Simulation summary

diamond (carbon), (110) slab, 3.8 Å film, hydrogen-capped by PBEsol => electron affinity 1.09 eV
MgZnO2 (space group Cm), Al substituting for Mg (site 1 of 2), 1 in 9 by PBEsol => substitution energy -0.14 eV
TaWS₂Te₂ (space group #8) by rev-vdW-DF2 => formation energy -0.59 eV per atom
NaAlI₄ (sodium aluminum iodide) (space group #62), Mg(Na), 1 in 4 by r²SCAN => lattice constant a 14.89 Å, lattice constant b 8.226 Å, lattice constant c 8.327 Å, mean distance from the doped site to its 6 nearest neighbours 3.383 Å, change in volume per atom 0.988 %
Fe2TeSe (space group R-3m), (11-20) surface, 7.3 Å film by RPBE (remark: doubtful) => work function 4.24 eV
FeCoB₂ (space group #31), v(B)⁰ (site 2 of 2), 32-atom cell, from the pure elements by PBE => formation energy 1.38 eV
ordered In₀.₅Ga₀.₅N (space group #156), In(Ga)⁰, 36-atom cell by HSE06@PBE => calculated widest gap near the Fermi level 1.468 eV, calculated gap between filled and empty levels 1.468 eV [lab value: In0.5Ga0.5N (alloy, wurtzite, P63mc): band gap 1.75 eV (film, 295 K, optical absorption)]
TaNbN2 (space group Pmm2), C substituting for N (next to 4 Nb and 2 Ta), 25% C by PBEsol => lattice constant a 2.855 Å, lattice constant b 2.952 Å, lattice constant c 5.120 Å, mean distance from the doped site to its 6 nearest neighbours 2.219 Å, change in volume per atom 1.255 %
SnSi₁₁ (space group #115), v(Si)⁰ (site 6 of 6), 24-atom cell, Sn-rich by PW91 (remark: doubtful: it includes the strain energy of another functional's geometry) => formation energy 3.05 eV
ordered K₂Se₀.₅Te₀.₅ (112̄0) surface (space group #166), 5.6 Å film by PBE => electron affinity 1.72 eV
CdSnF6 (space group R-3) by PBE0@PBE => calculated widest gap near the Fermi level 6.737 eV, calculated gap between filled and empty levels 6.737 eV
β-Ti₃Au by PBEsol => density of states within about 0.4 eV of the Fermi level 1.090 states/eV per atom